Q: What does PBE+D3 give for GaAlO3 in Cm (remark: doubtful: it includes the strain energy of another functional's geometry)?
A: The heat of formation is -2.4 eV/atom.

Task: estimate the DFT (PBE) result for delta-NW.
Answer: heat of formation -0.1 eV/atom
Experimentally, it has a formation enthalpy of -24.5 kJ/mol (δ, WC-type, 298 K).

Q: What does LAK give for Pd3Rb2Te4 in Fddd, no. 70 (remark: doubtful: it includes the strain energy of another functional's geometry)?
A: The heat of formation is -0.7 eV/atom.

Task: estimate the rev-vdW-DF2 result for As2CaGeZn in P-6m2, no. 187.
Answer: heat of formation -0.4 eV/atom

Q: What does WC give for FeHS2 in Cmcm, no. 63 (remark: doubtful: it includes the strain energy of another functional's geometry)?
A: The heat of formation is -0.3 eV/atom.

Q: What does PET-MAD-S 1.6 (machine-learned potential) give for Ga6PAs2Sb3 in Pm?
A: The heat of formation is -0.3 eV/atom.

Q: What does DFT (LDA) give for rhombohedral AgBiSe2?
A: The heat of formation is -0.2 eV/atom.
In the lab, AgBiSe2 (P-3m1) shows a formation enthalpy of -0.244 eV/atom (298 K, EMF).

Task: estimate the DFT (PBEsol) result for cubic LaMnO3.
Answer: heat of formation -2.6 eV/atom
Experiment gives LaMnO3 (Pnma) a formation enthalpy of -1425 kJ/mol (298.15 K, experimental standard enthalpy).

Q: What does MACE-MPA-0 (machine-learned potential) give for SSeW in P-3m1, no. 164 (remark: doubtful: it includes the strain energy of another functional's geometry)?
A: The heat of formation is -0.7 eV/atom.

Task: estimate the DFT (PBEsol) result for a 2D form of S2TaTe2W.
Answer: heat of formation -0.5 eV/atom

Q: What does PET-OMat-S (machine-learned potential) give for PdPt2RuSi4 in Pm, no. 6?
A: The heat of formation is -0.6 eV/atom.

Task: estimate the DFT (PBE) result for ordered Ga0.5Al1.5O3 in R-3, no. 148 (R-3-ordered, unlike-pair fraction 50%).
Answer: heat of formation -2.7 eV/atom

Task: estimate the SevenNet-0 (machine-learned potential) result for 2H-AlCuO2.
Answer: heat of formation -2.1 eV/atom

Q: What does DFT (PBE) give for Y3AlO6 in R3 (remark: doubtful: it includes the strain energy of another functional's geometry)?
A: The heat of formation is -3.3 eV/atom.

Q: What does RPBE give for ZnTe in P63mc (started as P63mc (form 1)) (remark: doubtful: it includes the strain energy of another functional's geometry)?
A: The heat of formation is -0.5 eV/atom.
Experiment gives ZnTe (F-43m) a formation enthalpy of -30 kcal/mol, or -0.65 eV/atom (298 K).

Task: estimate the r2SCAN+SOC result for Hg6S2SeTe3 in P31m, no. 157.
Answer: heat of formation -0.2 eV/atom

Q: What does DFT (LDA) give for BInN2 in P3m1, no. 156?
A: The heat of formation is -0.1 eV/atom.

Q: What does vdW-DF-C09 give for CdCsKSe2 in P-4m2, no. 115?
A: The heat of formation is -0.8 eV/atom.

Q: What does DFT (PBEsol) give for GeHfO3 in Amm2, no. 38?
A: The heat of formation is -2.4 eV/atom.

Task: estimate the SevenNet-l3i5 (machine-learned potential) result for Al3As2Sb in C222, no. 21.
Answer: heat of formation -0.4 eV/atom

Task: estimate the DFT (r2SCAN) result for HfO4V in Pc, no. 7 (remark: doubtful: it includes the strain energy of another functional's geometry).
Answer: heat of formation -3.2 eV/atom

Task: estimate the PW91 result for Hf2N5Ti2V in I4mm, no. 107 (remark: doubtful: it includes the strain energy of another functional's geometry).
Answer: heat of formation -1.6 eV/atom

Q: What does SevenNet-0 (machine-learned potential) give for HfO3Pb in Amm2, no. 38?
A: The heat of formation is -2.6 eV/atom.

Task: estimate the DFT (PBEsol) result for GeIn3SbSe7 in P3m1, no. 156 (remark: doubtful: it includes the strain energy of another functional's geometry).
Answer: heat of formation -0.4 eV/atom